Simulation summary

[DFT (PBEsol)] HfSiO₄ (hafnium orthosilicate) in No. 3: cell length a = 5.853 Å, unit cell dimension b = 5.578 Å, length of lattice vector c = 8.675 Å, volumetric mass density = 4.845 g/cm^3, mean nearest-neighbour (NN) spacing = 1.713 Å, conventional-cell β = 100.9 ° [observed: HfSiO4 (zircon type (hafnon), I41/amd): density = 6.97 g/cm³ (synthetic)]
[DFT (PBEsol)] Fe₂Ni₃Zn in No. 123, Pt(Ni) defect (site 2 of 4), x_Pt = 16.7%: cell length a = 2.583 Å, length of lattice vector c = 20.73 Å, mean distance between the dopant and its 12 nearest neighbours = 2.638 Å, atomic volume change ΔΩ/Ω_0 = 4.744 %
[DFT (PBE)] LaYAl₂O₆ in No. 155, Ba(Y) defect, 1 out of 4: cell length a = 5.393 Å, length of lattice vector c = 13.09 Å, mean distance between the dopant and its 3 nearest neighbours = 2.588 Å, atomic volume change ΔΩ/Ω_0 = 1.863 %
[DFT (PBEsol)] GaLuO3 in Cm: cell length a = 12.39 Å, unit cell dimension b = 3.165 Å, length of lattice vector c = 6.595 Å
[rev-vdW-DF2] GeBi₂Sb₂Te₇ in No. 156, Sn(Bi) defect (site 2 of 2), 1 out of 6: cell length a = 4.328 Å, length of lattice vector c = 23.74 Å, mean distance between the dopant and its 6 nearest neighbours = 3.150 Å, atomic volume change ΔΩ/Ω_0 = -0.717 %
[DFT (PBEsol)] ZrTiO₄ (zirconium titanate) in No. 51, substitutional vanadium on the titanium site, 1 out of 8: cell length a = 3.894 Å, unit cell dimension b = 3.865 Å, length of lattice vector c = 10.12 Å, mean distance between the dopant and its 6 nearest neighbours = 1.935 Å, atomic volume change ΔΩ/Ω_0 = -0.344 %
[PBE+D3(BJ)] InGaSe2 in Pm: cell length a = 8.457 Å, unit cell dimension b = 3.891 Å, length of lattice vector c = 13.52 Å
[r2SCAN meta-GGA] AuTl2 in I4/mcm: cell length a = 7.339 Å, length of lattice vector c = 5.697 Å [observed: a = 7.26, c = 5.6 Å (diffraction)]